Simulation summary

When orthorhombic HgSO4 in Pmn2_1 is calculated with GGA-PBE, the theoretical band gap is 1.90 eV. In experiments on HgSO4 (Pmn21), the band gap is 4.13 eV (298 K, UV-Vis-NIR transmittance).

When rhombohedral InVO3 (indium vanadium oxide) in R3c is calculated with LAK, the theoretical band gap is 0.00 eV.

When orthorhombic MgCd2S3 (magnesium cadmium sulfide) in Immm is calculated with GGA-PBEsol, the theoretical band gap is 0.58 eV.

We ran PBE0 on delafossite CuInO2 in R-3m and found that its theoretical band gap is 2.25 eV.

When hexagonal Mg3SeTe2 in P-6m2 is calculated with GGA-PBEsol, the theoretical band gap is 0.45 eV.

When orthorhombic Cs2AgTaS4 (cesium silver tantalum sulfide) in Fddd is calculated with HSE06@PBE, the theoretical band gap is 3.67 eV.

We ran GGA-PBE on monoclinic Cd2Zn2STe3 in Pm and found that its theoretical band gap is 0.22 eV.

When Sr6SiGeO2 in Pmma (+1.6% biaxial strain in the (001) plane) is calculated with rVV10, the theoretical band gap is 0.17 eV.

When tetragonal KLaAu4O8 (potassium lanthanum gold oxide) in I-4 is calculated with HSE06@PBE, the theoretical band gap is 3.21 eV.

We ran LAK on orthorhombic WNbO4 (tungsten niobium oxide) in Cmmm (on the lattice of WVO4) and found that its theoretical band gap is 0.00 eV.

We ran DFT-LDA on rhombohedral Hg2BiCl (mercury bismuth chloride) in R3m (remark: doubtful: it relaxed to a cell whose proportions differ from the given one's by over 8%) and found that its theoretical band gap is 0.00 eV.

We ran HSEsol on monoclinic PtP2 (platinum phosphide) in C2/c (on the lattice of NiP2) and found that its theoretical band gap is 0.55 eV.